| Compound | Space group | Case | Theory | Remark | Result | experiment |
|---|---|---|---|---|---|---|
| Al2GaPAs2 | No. 119 | +2.4% biaxial strain parallel to (001) | PBEsol on HSE06 bands + SOC | - | isotropically averaged electron mobility μ_e at 300 K 456.7 cm² V⁻¹ s⁻¹; average electron mobility in the strained plane at 300 K 584.8 cm² V⁻¹ s⁻¹; mobility of electrons along the normal to the strained plane at T = 300 K 200.5 cm² V⁻¹ s⁻¹; μ_h (300 K, directional average) 363.7 cm² V⁻¹ s⁻¹; average hole mobility in the strained plane at 300 K 296.1 cm² V⁻¹ s⁻¹; hole mobility μ_h normal to the plane of strain at 300 K 499.0 cm² V⁻¹ s⁻¹ | - |
| ScAlN2 | C2/m | - | PBEsol on HSE06 bands + SOC | - | isotropically averaged electron mobility μ_e at 300 K 158.8 cm² V⁻¹ s⁻¹; μ_h (300 K, directional average) 187.7 cm² V⁻¹ s⁻¹ | - |
| ordered chalcopyrite SnZnP2 | - | at p = 3 GPa | PBEsol on HSE06 bands + SOC | doubtful | isotropically averaged electron mobility μ_e at 300 K 233.3 cm² V⁻¹ s⁻¹; 300 K electron mobility parallel to the basal plane 208.9 cm² V⁻¹ s⁻¹; μ_e along c at 300 K 281.9 cm² V⁻¹ s⁻¹; μ_h (300 K, directional average) 291.5 cm² V⁻¹ s⁻¹; basal-plane hole mobility at 300 K 299.8 cm² V⁻¹ s⁻¹; hole mobility along the c axis at 300 K 274.8 cm² V⁻¹ s⁻¹ | SnZnP2 (I-42d) at ambient pressure: hole mobility = 55 cm²/(V s) (295 K); SnZnP2 (chalcopyrite, I-42d) at ambient pressure: hole mobility = 55 cm²/(V s) |
| GeHfO4 | No. 65 | - | PBEsol on HSE06 bands + SOC | - | isotropically averaged electron mobility μ_e at 300 K 209.8 cm² V⁻¹ s⁻¹ | - |
| GaN | - | uniaxially strained by +2.4% along [1-100] | PBEsol on HSE06 bands + SOC | - | isotropically averaged electron mobility μ_e at 300 K 1748 cm² V⁻¹ s⁻¹; electron mobility along the stress direction at 300 K 1846 cm² V⁻¹ s⁻¹; electron mobility μ_e at 300 K averaged over directions normal to the stress axis 1699 cm² V⁻¹ s⁻¹; μ_h (300 K, directional average) 100.4 cm² V⁻¹ s⁻¹; hole mobility along the stress direction at 300 K 45.82 cm² V⁻¹ s⁻¹; mean hole mobility transverse to the applied stress at 300 K 127.6 cm² V⁻¹ s⁻¹ | unstrained GaN (wurtzite, P63mc): electron mobility = 1000 cm²/(V s), hole mobility = 30 cm²/(V s) (highest value) |
| In2AlBN4 | I-4 | +1% uniaxial strain along [110] | PBEsol on HSE06 bands + SOC | - | isotropically averaged electron mobility μ_e at 300 K 575.2 cm² V⁻¹ s⁻¹; electron mobility along the stress direction at 300 K 641.4 cm² V⁻¹ s⁻¹; electron mobility μ_e at 300 K averaged over directions normal to the stress axis 542.2 cm² V⁻¹ s⁻¹; μ_h (300 K, directional average) 42.41 cm² V⁻¹ s⁻¹; hole mobility along the stress direction at 300 K 47.21 cm² V⁻¹ s⁻¹; mean hole mobility transverse to the applied stress at 300 K 40.01 cm² V⁻¹ s⁻¹ | - |
| K3Sb | No. 194 | - | PBEsol on HSE06 bands + SOC | - | isotropically averaged electron mobility μ_e at 300 K 270.4 cm² V⁻¹ s⁻¹; 300 K electron mobility parallel to the basal plane 256.4 cm² V⁻¹ s⁻¹; μ_e along c at 300 K 298.6 cm² V⁻¹ s⁻¹ | - |
| zinc-blende CdSe | - | uniaxially strained by +2% along [110] | PBEsol on HSE06 bands + SOC | - | isotropically averaged electron mobility μ_e at 300 K 761.3 cm² V⁻¹ s⁻¹; electron mobility along the stress direction at 300 K 765.3 cm² V⁻¹ s⁻¹; electron mobility μ_e at 300 K averaged over directions normal to the stress axis 759.3 cm² V⁻¹ s⁻¹; μ_h (300 K, directional average) 52.75 cm² V⁻¹ s⁻¹; hole mobility along the stress direction at 300 K 38.14 cm² V⁻¹ s⁻¹; mean hole mobility transverse to the applied stress at 300 K 60.06 cm² V⁻¹ s⁻¹ | unstrained CdSe (zincblende, F-43m): hole mobility = 10 cm²/(V s) (intrinsic); unstrained CdSe (β, F-43m): electron mobility = 500 cm²/(V s) (single crystal, 300 K, largest measured, nearly pure) |
| ordered Sc0.75In0.25N | No. 47 | -1.2% biaxial strain parallel to (010) | PBEsol on HSE06 bands + SOC | - | isotropically averaged electron mobility μ_e at 300 K 408.1 cm² V⁻¹ s⁻¹; average electron mobility in the strained plane at 300 K 552.5 cm² V⁻¹ s⁻¹; mobility of electrons along the normal to the strained plane at T = 300 K 119.2 cm² V⁻¹ s⁻¹ | - |
| AlZnAsS | No. 160 | -1.2% biaxial strain parallel to (0001) | PBEsol on HSE06 bands + SOC | - | isotropically averaged electron mobility μ_e at 300 K 610.8 cm² V⁻¹ s⁻¹; average electron mobility in the strained plane at 300 K 566.2 cm² V⁻¹ s⁻¹; mobility of electrons along the normal to the strained plane at T = 300 K 699.9 cm² V⁻¹ s⁻¹; μ_h (300 K, directional average) 146.3 cm² V⁻¹ s⁻¹; average hole mobility in the strained plane at 300 K 203.0 cm² V⁻¹ s⁻¹; hole mobility μ_h normal to the plane of strain at 300 K 32.83 cm² V⁻¹ s⁻¹ | - |
| RbRhS2 | R-3m | - | PBEsol on HSE06 bands + SOC | - | isotropically averaged electron mobility μ_e at 300 K 127.3 cm² V⁻¹ s⁻¹; 300 K electron mobility parallel to the basal plane 159.8 cm² V⁻¹ s⁻¹; μ_e along c at 300 K 62.42 cm² V⁻¹ s⁻¹ | - |
| ordered Ga0.75Al0.25N | No. 215 | - | PBEsol on HSE06 bands + SOC | - | isotropically averaged electron mobility μ_e at 300 K 1338 cm² V⁻¹ s⁻¹; electron mobility along the stress direction at 300 K 1338 cm² V⁻¹ s⁻¹; electron mobility μ_e at 300 K averaged over directions normal to the stress axis 1338 cm² V⁻¹ s⁻¹ | Ga0.75Al0.25N (alloy, amorphous): electron mobility = 63.1 cm²/(V s) (film, 4.6e+10 carriers per cm³, Hall mobility, undoped, pulsed laser deposited) |
| ScGa2AlN4 | P3m1 | -1.5% biaxial strain in the (0001) plane | PBEsol on HSE06 bands + SOC | - | isotropically averaged electron mobility μ_e at 300 K 88.74 cm² V⁻¹ s⁻¹; average electron mobility in the strained plane at 300 K 110.8 cm² V⁻¹ s⁻¹; mobility of electrons along the normal to the strained plane at T = 300 K 44.57 cm² V⁻¹ s⁻¹; μ_h (300 K, directional average) 30.25 cm² V⁻¹ s⁻¹; average hole mobility in the strained plane at 300 K 45.35 cm² V⁻¹ s⁻¹; hole mobility μ_h normal to the plane of strain at 300 K 0.061 cm² V⁻¹ s⁻¹ | - |
| GaBNP | No. 26 | uniaxially strained by -2.4% along [100] | PBEsol on HSE06 bands + SOC | - | isotropically averaged electron mobility μ_e at 300 K 374.8 cm² V⁻¹ s⁻¹; electron mobility along the stress direction at 300 K 262.7 cm² V⁻¹ s⁻¹; electron mobility μ_e at 300 K averaged over directions normal to the stress axis 430.9 cm² V⁻¹ s⁻¹; μ_h (300 K, directional average) 192.0 cm² V⁻¹ s⁻¹; hole mobility along the stress direction at 300 K 449.2 cm² V⁻¹ s⁻¹; mean hole mobility transverse to the applied stress at 300 K 63.34 cm² V⁻¹ s⁻¹ | - |
| 4H-SnS2 | - | - | PBEsol on HSE06 bands + SOC | - | isotropically averaged electron mobility μ_e at 300 K 90.77 cm² V⁻¹ s⁻¹; 300 K electron mobility parallel to the basal plane 98.76 cm² V⁻¹ s⁻¹; μ_e along c at 300 K 74.79 cm² V⁻¹ s⁻¹; electron mobility along the stress direction at 300 K 98.76 cm² V⁻¹ s⁻¹; electron mobility μ_e at 300 K averaged over directions normal to the stress axis 86.77 cm² V⁻¹ s⁻¹ | SnS2 (P-3m1): electron mobility = 51.5 cm²/(V s) (295 K, Hall mobility, highest value in a review's table), electron mobility = 46 cm²/(V s) (single crystal, 298 K, n-type, vapor transport, annealed 500 C in <1 atm sulfur), electron mobility = 50 cm²/(V s) (single crystal) |
| wurtzite ZnS | - | -1% biaxial strain parallel to (10-10) | PBEsol on HSE06 bands + SOC | - | isotropically averaged electron mobility μ_e at 300 K 443.6 cm² V⁻¹ s⁻¹; average electron mobility in the strained plane at 300 K 444.2 cm² V⁻¹ s⁻¹; mobility of electrons along the normal to the strained plane at T = 300 K 442.6 cm² V⁻¹ s⁻¹; μ_h (300 K, directional average) 50.80 cm² V⁻¹ s⁻¹; average hole mobility in the strained plane at 300 K 60.31 cm² V⁻¹ s⁻¹; hole mobility μ_h normal to the plane of strain at 300 K 31.77 cm² V⁻¹ s⁻¹ | unstrained ZnS (phase not stated): electron mobility = 180 cm²/(V s) (300 K, high-purity), hole mobility = 10 cm²/(V s) (300 K, high-purity) |